Crystal & Symmetry & Case & Theory & Mean atomic volume [Å^3/atom] & experiment \\
\hline
gamma-tellurium(IV) oxide & P2₁2₁2₁ & +1% [001] uniaxial strain & rVV10 & 15.6 & unstrained TeO2 (P212121): volume = 15.23 Å³/atom (diffraction) \\
tetragonal AgLuLa₂ & I4/mmm & - & DFT-r2SCAN & 29.8 & - \\